DFT results

triclinic C6H6N4O2 (P-1, No. 2), biaxial ε_∥ = +3%, (001) plane by HSE06+D3 => cell length a 5.170 Å, b-axis length 7.251 Å, length of lattice vector c 9.875 Å, density ρ 1.618 g/cc, average distance from each atom to its closest neighbor 1.149 Å, shortest N nearest-neighbour distance 1.011 Å [measured: C6H6N4O2 (P-1): a = 5.025, b = 7.098, c = 10.12 Å (single crystal, 153 K, single-crystal diffraction, on the paper's own axes)]
monoclinic Tl5HF4 (C2/m, No. 12), fixed Cs5HF4 cell by HSE06 hybrid DFT => calculated min. direct gap 2.755 eV
C8H10INO (P-1) by rVV10 (remark: without LO-TO splitting) => ω_max(Γ) 3136 1/cm
rhombohedral HgAg4As2 (R-3m, No. 166) by r2SCAN meta-GGA => ΔE_f 0.18 eV atom⁻¹
orthorhombic GaAl4As4Sb (Imm2, No. 44), biaxial ε_∥ = -0.75%, (001) plane by HSE06 hybrid DFT => calculated min. direct gap 1.659 eV, strain-induced change in total energy 0.996 meV per atom, average in-plane stress (σ_xx + σ_yy)/2 (tensile > 0) -0.854 GPa
tetragonal HfTiCo2Ge4 (P4mm, No. 99) by HSE06 hybrid DFT => calculated electronic band gap 0.00 eV
alpha-Bi2SeO5 (Aem2, No. 39), biaxial ε_∥ = +3%, (010) plane by rVV10 => strain-induced change in total energy 8.897 meV per atom, average in-plane stress (σ_xx + σ_yy)/2 (tensile > 0) 2.728 GPa
triclinic SiO2 (silicon dioxide) (P1, No. 1) by r²SCANh => calculated min. direct gap 7.363 eV [measured: SiO2 (P42/mnm): optical gap = 8.75 eV (single crystal, 290 K, optical absorption threshold)]
AuAgS4 (P2/c), +1% biaxial strain in the (001) plane by DFT (PBEsol) => strain-induced change in total energy 0.858 meV per atom, average in-plane stress (σ_xx + σ_yy)/2 (tensile > 0) 0.761 GPa
cubic Ba2GaNbO6 (Fm-3m, No. 225) by mTASK => calculated min. direct gap 4.539 eV
Au3PSe4 (Pmn21) by DFT (PBEsol) => ΔE_f 0.06 eV atom⁻¹
monoclinic ordered Zr0.5Ti0.5S2 (P2/m, No. 10), biaxially strained by +3% in the (100) plane, cell otherwise fixed by MACE-MPA-0+D3(BJ) (machine-learned potential) => strain-induced change in total energy 20.15 meV per atom, average in-plane stress (σ_xx + σ_yy)/2 (tensile > 0) 4.866 GPa
trigonal ordered Ge0.2Si0.8C (P3m1, No. 156) by DFT-LDA => electron band mass 0.36 m_e
MoNbSeTe3 (P3m1) by rVV10 => net spin moment 0.10 μ_B/atom
InGaMgS4 (R3m) by r2SCAN meta-GGA => V/N 21.6 Å³/atom
SnSi7C8 (R3m), +2% biaxial strain in the (0001) plane by DFT (PBEsol) => hole effective mass (harmonic mean over directions) 0.625 m_e, strain-induced change in total energy 13.94 meV per atom, average in-plane stress (σ_xx + σ_yy)/2 (tensile > 0) 9.847 GPa
WFeB2 (Pnma), +1% uniaxial strain along [001] by r2SCAN meta-GGA => average DOS within approximately ±0.4 eV of the Fermi level 0.441 states/eV per atom, strain-induced change in total energy 0.905 meV per atom, σ (uniaxial, tension positive) 3.077 GPa
orthorhombic W4ReMo3Sn4 (Amm2, No. 38) by r²SCAN+SOC => average DOS within approximately ±0.4 eV of the Fermi level 0.397 states/eV per atom
monoclinic Ti4Ru6Bi2SbAs (Cm, No. 8), biaxial ε_∥ = -1%, (001) plane by HSE06 hybrid DFT => calculated min. direct gap 0.838 eV
rhombohedral SrSnF6 (R-3m, No. 166) by MACE-MPA-0 (machine-learned potential) => minimum optical phonon frequency ω_min at the Γ point (imaginary modes negative) -46.77 1/cm
Pd5Ag (C2/m), +2% biaxial strain in the (001) plane by EAM (force field) => strain-induced change in total energy 8.553 meV per atom, average in-plane stress (σ_xx + σ_yy)/2 (tensile > 0) 4.270 GPa
trigonal YScAu2Si2 (P3m1, No. 156), fixed YScAu2Ge2 cell by MS-PBEl (remark: doubtful: the average over energy may be far from the value at the Fermi level itself, and can even change the other way) => average DOS within approximately ±0.2 eV of the Fermi level 0.320 states/eV per atom
tetragonal Ba2Mg4AlSn3 (P-4m2, No. 115) by PET-OMat-S (machine-learned potential) => minimum optical phonon frequency ω_min at the Γ point (imaginary modes negative) -45.14 1/cm
CuAl2-type iron digermanide by LAK => V/N 15.4 Å³/atom
orthorhombic SrMn2N3 (Cmcm, No. 63), biaxial ε_∥ = -0.75%, (010) plane by r2SCAN meta-GGA => first-shell Mn bond distance (max.) 1.890 Å, strain perpendicular to the (010) plane 0.593 %
trigonal Sr3As2 (tristrontium diarsenide) (P-3m1, No. 164) by HSE06 hybrid DFT => calculated electronic band gap 1.12 eV
monoclinic C2H4O2SSe (Pc, No. 7) by rev-vdW-DF2 => calculated min. direct gap 3.286 eV
Hf2ZrSe3Te3 (P3m1), on the lattice of Hf2TiSe3Te3 by r²SCAN+D3(BJ) => calculated electronic band gap 0.00 eV
orthorhombic Ru3Co2Rh3 (Pmm2, No. 25), at 7.5 GPa by BEEF-vdW => average DOS within approximately ±0.2 eV of the Fermi level 1.284 states/eV per atom, spin polarization near the Fermi level 5.94 %, largest atomic spin magnetic moment 1.456 Bohr magnetons
monoclinic Nb3W6Mo2 (C2/m, No. 12) by r2SCAN meta-GGA => average DOS within approximately ±0.4 eV of the Fermi level 0.430 states/eV per atom
orthorhombic ordered Sr0.25Ca0.75S (Cmmm, No. 65) by HSE06 hybrid DFT => calculated electronic band gap 3.42 eV
V3Mn3Ge2 (Pmm2) by MACE-MPA-0 (machine-learned potential) => minimum optical phonon frequency ω_min at the Γ point (imaginary modes negative) 93.39 1/cm